Within r2SCAN, Ta2GaC MAX phase (P63/mmc) (at 4 GPa) is found to have a cell length a of 3.087 angstrom, a lattice constant c of 13.51 angstrom, a density ρ of 13.21 g/cc, a ⟨dNN⟩ of 2.324 angstrom, a min. Ta–1NN distance of 2.170 angstrom and a maximum distance from Ta to its first-shell neighbors of 2.170 angstrom. When Ta2GaC (P63/mmc) at ambient pressure is measured, a = 3.104, c = 13.57 Å (cell quoted from ICSD 617926) and the density is 13.05 g/cm³ (theoretical density from lattice parameters).
Within r2SCAN, monoclinic MgTiS₃ (C2/c, No. 15) is found to have a volume of 21.7 Å^3/atom.
Within r2SCAN, monoclinic ordered Y₂Hf₁.₅Zr₁.₅O₉ (Cm, No. 8) (7.5 GPa) is found to have a volume of 13.5 Å^3/atom.
Within HSE06+D3(BJ), trigonal Ca₂Al₂S₂Se₃ (P3̄m1, No. 164) is found to have a calculated direct gap Eg,dir of 2.153 eV and a harmonic average of the effective mass of holes over crystal directions of 0.637 mₑ.
Within PBEsol, cubic Ta₃VMn₄Co₈ (Pm3̄m, No. 221) (biaxial ε∥ = +1%, (111) plane) is found to have an electronic density of states near the Fermi level (within about 0.4 eV) of 0.775 states/eV per atom, a spin polarisation near the Fermi level of 23.61 %, a largest local magnetic moment (spin contribution) of 3.242 Bohr magnetons, a strain energy Es of 3.092 meV per atom and a mean in-plane stress (negative in compression) of 4.003 GPa.
TaNbPt (P4/nmm) was studied in HSE06, where its calculated VBM–CBM gap equals 0.00 eV.
Within r2SCAN, orthorhombic Zr₄FeN₂ (Cmcm, No. 63) (nonmagnetic calculation) is found to have an electronic density of states near the Fermi level (within about 0.4 eV) of 0.487 states/eV per atom.
Within LDA, orthorhombic BaIrBi₂ (Cmcm, No. 63) is found to have an electronic density of states near the Fermi level (within about 0.2 eV) of 0.488 states/eV per atom.
BiInF6 (R-3) was studied in PBEsol (remark: doubtful: it relaxed to a cell whose proportions differ from the given one's by over 8%), where its harmonic average of the effective mass of holes over crystal directions equals 1.312 mₑ, its Hill shear modulus equals 12.51 GPa, its Hill-averaged Young's modulus equals 26.26 GPa, its elastic constant C11 equals 22.95 GPa and its elastic constant C12 equals -7.90 GPa.
Within r2SCAN, In2Al3P4Sb (Imm2) is found to have a longitudinal wave velocity of the polycrystalline aggregate of 5.758 km s⁻¹, a vt (polycrystal) of 3.240 km s⁻¹ and a Debye characteristic temperature from elastic data of 371.4 K.
Within PBEsol+DMFT, TaNbB4 (Pmmm) is found to have a largest local d moment surviving at long times in the paramagnet of 0.062 Bohr magnetons, a largest instantaneous d-shell magnetic moment of 1.678 Bohr magnetons and a mass enhancement m*/m of 1.035.
Within N12, orthorhombic AgAu₂Pb (Cmc2₁, No. 36) (biaxial ε∥ = -0.75%, (100) plane) is found to have a calculated VBM–CBM gap of 0.00 eV.